DFT results

- wurtzite MgTe, +3% strain along the [11̄00] axis, no transverse cell relaxation: GGA-PBEsol lowest zone-centre optic mode frequency (negative when imaginary) 38.28 cm⁻¹, ⟨ε∞⟩ 5.575, directionally averaged long-wavelength refractive index 2.361
- In₃GaAl₂Sb₆ (Cm, monoclinic), under uniaxial strain of +2.4% in the [100] direction: GGA-PBEsol largest In–ligand distance in the first coordination shell 2.852 Å, mean ε_trans -0.528 %
- Al₂NP (P3m1, trigonal): GGA-PBEsol E_f -0.7 eV atom⁻¹
- GaAlO₃ (R3c, rhombohedral), (0001) biaxial strain, ε = -1%: r²SCAN CBM effective mass 0.37 m_0
- ordered Sn₀.₆Ge₀.₃Si₀.₁ (R3m, rhombohedral): MACE-MPA-0 (machine-learned potential) elastic stiffness coefficient c44 13.99 GPa
- ordered W₀.₅Mo₀.₅S₀.₅Te₁.₅ (P3m1, trigonal), under uniaxial strain of -2% in the [11̄00] direction: rVV10 lowest zone-centre optic mode frequency (negative when imaginary) 22.00 cm⁻¹
- ordered Cd₀.₂₅Zn₀.₇₅O (Amm2, orthorhombic), (001) biaxial strain, ε = +0.5%: PET-OMAD-S (machine-learned potential) ΔE vs. the undeformed cell 0.167 meV per atom, mean in-plane stress (negative in compression) 0.410 GPa
- ordered CdS₀.₄Se₀.₂Te₀.₄ (I4̄m2, tetragonal), under uniaxial strain of +1.2% in the [001] direction: GGA-PBE average volume per atom 31 Å3/atom
- CuCo₄AlSe₈ (F4̄3m, cubic), under uniaxial strain of -1% in the [111] direction: MACE-MPA-0 (machine-learned potential) ΔE vs. the undeformed cell 0.659 meV per atom, σ_uniaxial (tensile > 0) -1.134 GPa
- B27 FeB, (001) biaxial strain, ε = +1.6%: GGA-PBEsol average volume per atom 8 Å3/atom; vs experiment: unstrained FeB (Pnma): volume = 8.23 Å³/atom (300 K, diffraction)
- ZnGeN₂ (Pna2₁, orthorhombic), at the lattice parameters of ZnSiN₂: HSE06@PBE theoretical E_gap 4.0 eV; vs experiment: unstrained ZnGeN2 (Pna21): band gap = 3.2 eV
- ordered Hg₀.₅Cd₀.₅Cl₂, two-dimensional crystal: GGA-PBE electron affinity 4.8 eV
- FeNiO₂ (P3m1, trigonal), (0001) biaxial strain, ε = -1.2%: GGA-PBE (remark: doubtful) net magnetic moment μ 1.3 μ_B/atom
- In₃PAsSb (Cm, monoclinic): PET-MAD-S 1.6+D3(BJ) (machine-learned potential) average volume per atom 29 Å3/atom
- norsethite BaMgC₂O₆ (R3̄m, rhombohedral): GGA-PBEsol εs 9
- SrPSe₃ (P2₁/c, monoclinic), (001) biaxial strain, ε = +0.75%: HSE06@PBE theoretical E_gap 3.0 eV
- ordered Mg₀.₅Cd₀.₅S₀.₂₅Se₀.₂₅Te₀.₅ (Pmm2, orthorhombic), (001) biaxial strain, ε = -1%: r²SCAN largest Mg–ligand distance in the first coordination shell 2.770 Å, out-of-plane strain normal to (001) 1.440 %
- HfZrTiN₃ (P3m1, trigonal), (0001) biaxial strain, ε = +2.4%: LAK DOS near EF (about ±0.2 eV) 0.354 states/eV per atom
- ordered MoS₁.₅Se₀.₅, two-dimensional crystal: DFT-LDA (remark: doubtful) electron affinity 4.7 eV
- NiZnTi₂O₆ (R3, rhombohedral), -3% strain along the [11̄00] axis, no transverse cell relaxation: WC maximum atom-resolved spin moment 1.501 μ_B
- ordered AlP₀.₂As₀.₄Sb₀.₄ (Cm, monoclinic): PBE+D3(BJ) (remark: doubtful: it includes the strain energy of another functional's geometry) E_f -0.3 eV atom⁻¹
- β-AgBiSe₂: GGA-PBE theoretical lowest direct bandgap 0.873 eV
- zinc blende MgO: rigid-ion Morse (force field) average volume per atom 12 Å3/atom; vs experiment: MgO (Fm-3m): volume = 9.35 Å³/atom (300 K, diffraction)
- Rb2MnHgF6 (Fm-3m): vdW-DF-cx (remark: doubtful: it includes the strain energy of another functional's geometry) E_f -2.5 eV atom⁻¹
- ordered Sn₀.₃Ge₀.₄Si₀.₃ (Cm, monoclinic), (112̄0) biaxial strain, ε = +1%: vdW-DF-C09 average volume per atom 26 Å3/atom
- CdSnO₂ (P4mm, tetragonal): DFT-LDA average volume per atom 16 Å3/atom
- RbBr₂I (P4/mmm, tetragonal): GGA-PBE (remark: doubtful) direction-averaged hole mass mh (harmonic mean) 0.172 m_0
- SiO₂ (P6₄22, hexagonal), (0001) biaxial strain, ε = +0.8%: GGA-PBEsol out-of-plane strain normal to (0001) -0.966 %
- ordered Cd₀.₅Mg₀.₅Te (P3m1, trigonal): GGA-PBEsol theoretical E_gap 1.3 eV
- CoIr₂ (P3̄m1, trigonal), (0001) biaxial strain, ε = +1%: GGA-PBE net magnetic moment μ 0.5 μ_B/atom
- GaAlNP (Pmm2, orthorhombic): GGA-PBEsol average volume per atom 15 Å3/atom
- ScAl₃O₆ (R3, rhombohedral): HSE theoretical lowest direct bandgap 7.214 eV